DFT results

| formula | space group | system | theory | ΔH_f [eV atom⁻¹] | experiment |
|---|---|---|---|---|---|
| CoPtO2 | R-3m | - | r2SCAN+rVV10 | -1.12 | - |
| As1 Ga1 In1 P1 | R3m | - | r2SCAN meta-GGA | -0.41 | - |
| Ni5 Zn3 | Cmmm | - | r2SCAN meta-GGA | -0.16 | - |
| As4 Ba3 Si2 | C2/c | - | r2SCAN+rVV10 | -1.00 | - |
| layered Li2MnO3 | - | - | r2SCAN+U | -2.20 | formation enthalpy -1230 kJ/mol (powder, quoted experimental value) |
| O9 Ru3 Sr1 | P2_1/m | - | r2SCAN meta-GGA | -1.38 | - |
| sodalite-type C4A3 | - | - | r2SCAN meta-GGA | -3.28 | - |
| Al1 Ge1 Te3 | P-31m | - | r2SCAN+rVV10 | -0.29 | - |
| Bi6 Pb1 Te10 | R-3m | - | r2SCAN+rVV10 | -0.29 | formation enthalpy -333 kJ/mol, or -0.203 eV/atom (298 K) |
| PbF2 | Fm-3m | - | r2SCAN meta-GGA | -2.56 | formation enthalpy -675.99 kJ/mol (β, 298.15 K) |
| Ca5 Ir3 O12 | P-62m | - | r2SCAN meta-GGA | -2.16 | - |
| Ge3 Rh2 Sm3 | Cmcm | - | r2SCAN meta-GGA | -0.99 | - |
| PdZrF6 | Fm-3m | - | HSE06 hybrid DFT | -2.98 | - |
| Hf5 N5 Sc1 | C2/m | - | r2SCAN meta-GGA | -1.82 | - |
| C3 Ta5 Ti1 | C2/m | - | r2SCAN meta-GGA | -0.60 | - |
| Al1 Sn3 Zr5 | P6_3/mcm | - | r2SCAN meta-GGA | -0.66 | - |
| Ca2LaSbO6 | Pc | no spin | r2SCAN meta-GGA | -2.92 | - |
| Ni1 Sc2 Si1 | P2_1/m | - | r2SCAN meta-GGA | -0.70 | - |
| Hf3Al4C6 | R-3m | - | r2SCAN meta-GGA | -0.61 | - |
| As1 Ga1 O1 Sr1 | P6_3mc | - | r2SCAN meta-GGA | -1.80 | - |
| bixbyite indium sesquioxide | Ia-3 | - | r2SCAN meta-GGA | -1.85 | formation enthalpy -926 kJ/mol (bixbyite) |
| Ca3GeN3 | R-3 | - | r2SCAN meta-GGA | -0.99 | - |
| Rh1 Zn1 | Pm-3m | - | r2SCAN meta-GGA | -0.44 | - |
| La2Ni4AlSi3 | P-4m2 | - | r2SCAN meta-GGA | -0.74 | - |